DFT results

* RbCeTe2 (space group R-3m): GGA-PBEsol enthalpy of formation -1.3 eV per atom
* scheelite HfGeO4: GW (G0W0 from r2SCAN) calculated band gap 6.6 eV
* ZrRhAu (space group I4mm): vdW-DF-cx electronic DOS in a window of about ±0.2 eV centered on the Fermi energy 0.642 states/eV per atom, mean carrier speed at the Fermi energy 2.961 10⁵ m/s
* YTeS (space group Cm): GGA-PBEsol bulk modulus B 50 GPa
* α-WCl6: mTASK (remark: doubtful) effective mass of electrons 1.85 m_e
* Ba4O3 (space group R-3m), at 4 GPa: GGA-PBEsol atomic volume 24 Å3/atom
* Y10CdAg (space group Cmmm): BEEF-vdW (remark: doubtful: it includes the strain energy of another functional's geometry) total energy with respect to the I4/mmm-ordered phase -0.298 meV per atom
* MgHg3Se2Te2 (space group Cmm2): r²SCAN atomic volume 32 Å3/atom
* C3H6N8 (space group P-1), at 1 GPa: r2SCAN+rVV10 atomic volume 8 Å3/atom; vs experiment: C3H6N8 (P-1) at ambient pressure: volume = 8.57 Å³/atom (150 K, diffraction)
* Hf6C2B (space group P-31m), P-31m order with 33% unlike pairs: r²SCAN enthalpy of formation -0.6 eV per atom
* RbPbRhF6 (space group F-43m): LDA calculated minimum vertical band gap 1.800 eV
* HfZrSi2C4 (space group P3m1), (0001) in-plane biaxial strain of +1.5%: LDA calculated minimum vertical band gap 0.952 eV
* Ga2Al5N4Bi3 (space group R3m): PET-OMAD-S (machine-learned potential) (remark: without LO-TO splitting) highest Γ-point phonon frequency 730 1/cm
* KYNb2O6 (space group I-42m): SevenNet-l3i5 (machine-learned potential) (remark: without LO-TO splitting) highest Γ-point phonon frequency 579 1/cm
* CoAgNi4Al8 (space group P2/m): r²SCAN ⟨d⟩ from the Ag site to its 14 NNs 2.708 Å
* Ta2CoNiSi2 (space group R-3m): HSE electronic DOS in a window of about ±0.2 eV centered on the Fermi energy 0.455 states/eV per atom
* IrBiS (space group P213), uniaxially strained by -2.4% along [001]: PET-OMat-S (machine-learned potential) atomic volume 20 Å3/atom
* LaIrPdSb2 (space group P4/nmm), uniaxially strained by -1.5% along [001]: r²SCAN cell length a 4.664 Å, c 10.28 Å, theoretical density 10.12 g/cm^3, average nearest-neighbour interatomic distance 2.790 Å, shortest Ir–neighbor distance in the first coordination shell 2.587 Å, longest Ir bond length in the first coordination shell 2.615 Å
* wurtzite HgTe: RPA@r2SCAN (remark: doubtful: it includes the strain energy of another functional's geometry) energy relative to the P63/mmc phase -151.4 meV per atom
* LaFe2Ga (space group P63/mmc), AFM, alternating (11-20) planes: r²SCAN electronic DOS in a window of about ±0.4 eV centered on the Fermi energy 0.870 states/eV per atom, maximum atom-resolved spin moment 2.535 Bohr magnetons, E − EFM (reference started ferromagnetic) 142.2 meV per Fe atom
* Y2AuPt3 (space group P4mm): r²SCAN (remark: doubtful) electronic DOS in a window of about ±0.2 eV centered on the Fermi energy 0.398 states/eV per atom
* CaMgOS (space group P63mc): GGA-PBEsol enthalpy of formation -2.3 eV per atom
* Ba5SrLa2In8 (space group I4/mmm), (100) in-plane biaxial strain of +2%: HSE03 atomic volume 37 Å3/atom
* Ba2TiTaO6 (space group Fm-3m), at 4.5 GPa: PBEsol+DMFT calculated band gap 0.0 eV
* CdZn2HgSe3Te (space group Cc): GW (G0W0 from r2SCAN) calculated band gap 1.1 eV
* TaZnCd2In3 (space group C2/m): MACE-MPA-0 (machine-learned potential) bulk modulus B 78 GPa
* chalcopyrite ZnSnSb2, uniaxially strained by +1.6% along [110]: r²SCAN E(ε) − E(0) 1.720 meV per atom, uniaxial normal stress (compression negative) 1.090 GPa
* TlVF6 (space group R-3): r²SCAN hole conductivity effective mass (directional harmonic mean) 1.248 m_e, Hill-averaged shear modulus GH 5.13 GPa, isotropic Young's modulus in the Voigt–Reuss–Hill (VRH) scheme 13.55 GPa, single-crystal elastic constant C11 22.56 GPa, single-crystal elastic constant C12 10.77 GPa
* CaInVF6 (space group P312): BLYP total magnetic moment per atom 0.2 μ_B/atom
* Ag2In3Bi (space group Fmm2): PET-OMat-S (machine-learned potential) enthalpy of formation 0.0 eV per atom
* W4RuRhAl6 (space group P-3m1): GGA-PBEsol atomic volume 14 Å3/atom
* Co5Ni3Mn2 (space group Amm2): SevenNet-l3i5 (machine-learned potential) (remark: without LO-TO splitting) highest Γ-point phonon frequency 332 1/cm